Simulation summary

| crystal | space group | case | functional | volume [Å³ per atom] | measured |
|---|---|---|---|---|---|
| tetragonal ZnIr$_2$Ti | P4/mmm | - | WC | 14.0 | - |
| tetragonal SnGdN | P4/nmm | under an applied pressure of 0.5 GPa | MACE-MPA-0 (machine-learned potential) | 21.9 | - |
| cubic Sr$_3$PCl$_3$ | Pm$\bar{3}$m | - | BEEF-vdW | 32.2 | - |
| orthorhombic Mg$_3$Se$_2$Te | Imm2 | - | PBEsol | 28.4 | - |
| triclinic Cd$_2$CuAs$_2$O$_8$ | P$\bar{1}$ | - | r²SCAN | 13.6 | - |
| CaLa2GeN | P4/mmm | - | HSE06 | 24.3 | - |
| rock-salt cadmium monosulfide | Fm$\bar{3}$m | +3% uniaxial deformation along [001] | mBEEF | 20.9 | unstrained CdS (F-43m): volume = 24.81 Å³/atom (diffraction) |
| rhombohedral Zn$_2$Be$_2$CdSe$_5$ | R3m | - | SevenNet-l3i5 (machine-learned potential) | 22.3 | - |
| triclinic In$_3$ZnSbTe$_4$ | P1 | - | r2SCAN+D3(BJ) | 33.9 | - |
| Ag2CdSe4 | I41/a | - | PBEsol | 22.2 | - |
| hexagonal SnZr$_4$C$_2$As | P$\bar{6}$m2 | - | LDA | 16.4 | - |
| InAlP2 | P-4m2 | - | AM05 | 22.8 | - |
| tetragonal SnSi$_5$ | I$\bar{4}$m2 | +1.2% uniaxial deformation along [110] | r²SCAN | 22.4 | - |
| orthorhombic Pd$_3$PtNb$_2$ | Pmm2 | - | PBEsol | 15.3 | - |
| Mg4IrCu | I422 | - | rev-vdW-DF2 | 18.1 | - |
| In2NP | P3m1 | - | SevenNet-0+D3(BJ) (machine-learned potential) | 20.2 | - |